Computed values

* PbSr₂Se₃ (#164): vdW-DF-cx average volume per atom 30.1 Å3/atom
* Mg2Al3GaO8 (Cm): optPBE-vdW average volume per atom 9.0 Å3/atom
* FeMoCr₂ (#166): r²SCAN (remark: doubtful) average volume per atom 12.6 Å3/atom
* Sn₄ZrY (#216): PET-MAD-S 1.6 (machine-learned potential) average volume per atom 25.0 Å3/atom
* SnSiC (#8): HSE average volume per atom 16.6 Å3/atom
* magnesium metagermanate ilmenite, +0.5% uniaxial strain along [0001]: rigid-ion Morse (force field) average volume per atom 10.0 Å3/atom; vs measured: unstrained MgGeO3 (R-3): volume = 9.67 Å³/atom (diffraction)
* Zr₂InScB₄ (#65): HISS average volume per atom 14.6 Å3/atom
* Pd₂Ti (#139): MEAM (force field) average volume per atom 15.1 Å3/atom